ZnLa2O4 (space group I4/mmm, No. 139) / DFT-HSE06 / wavenumber of the lowest-lying optical phonon at the Brillouin zone centre (negative if imaginary) 121.0 1/cm
2H-WSe2 (space group P63/mmc), +4.5% shear strain between [11-20] and [0001] / r2SCAN+D3(BJ) / wavenumber of the lowest-lying optical phonon at the Brillouin zone centre (negative if imaginary) 18.24 1/cm / average lattice thermal conductivity at 300 K 37.97 W m⁻¹ K⁻¹ / phonon thermal conductivity perpendicular to the c-axis at 300 K 55.95 W m⁻¹ K⁻¹ / average lattice thermal conductivity of the isotopically pure crystal at 300 K 40.91 W m⁻¹ K⁻¹; vs experiment: unstrained WSe2 (P63/mmc): thermal conductivity 2.45 W/(m K) (along c, 295 K, time-domain thermoreflectance), thermal conductivity 40 W/(m K) (in the basal plane, 295 K, time-domain thermoreflectance)
Ta5WC6 (space group C222, No. 21) / PET-OMat-S (machine-learned potential) / wavenumber of the lowest-lying optical phonon at the Brillouin zone centre (negative if imaginary) 61.30 1/cm
CuAlTe2 (space group I-42d), -3% biaxial strain in the (100) plane / MACE-MPA-0+D3(BJ) (machine-learned potential) / wavenumber of the lowest-lying optical phonon at the Brillouin zone centre (negative if imaginary) 48.14 1/cm
orthorhombic NiSe2 / PET-OMat-S (machine-learned potential) / wavenumber of the lowest-lying optical phonon at the Brillouin zone centre (negative if imaginary) 84.18 1/cm
ZrPd5 (space group Cmmm) / DFT-r2SCAN / wavenumber of the lowest-lying optical phonon at the Brillouin zone centre (negative if imaginary) 117.2 1/cm
Al3AgTi2 (space group Cmmm, No. 65), +1.5% biaxial strain in the (010) plane, other dimensions held / DFT-r2SCAN / wavenumber of the lowest-lying optical phonon at the Brillouin zone centre (negative if imaginary) 108.4 1/cm
AuNa5O2Te (space group P4/mmm, No. 123) / DFT-PBEsol / wavenumber of the lowest-lying optical phonon at the Brillouin zone centre (negative if imaginary) 72.17 1/cm / ⟨ε_∞⟩ 3.888 / average lattice thermal conductivity at 300 K 2.362 W m⁻¹ K⁻¹ / phonon thermal conductivity perpendicular to the c-axis at 300 K 2.349 W m⁻¹ K⁻¹ / c-axis component of the lattice thermal conductivity tensor at 300 K 2.386 W m⁻¹ K⁻¹ / average lattice thermal conductivity of the isotopically pure crystal at 300 K 2.368 W m⁻¹ K⁻¹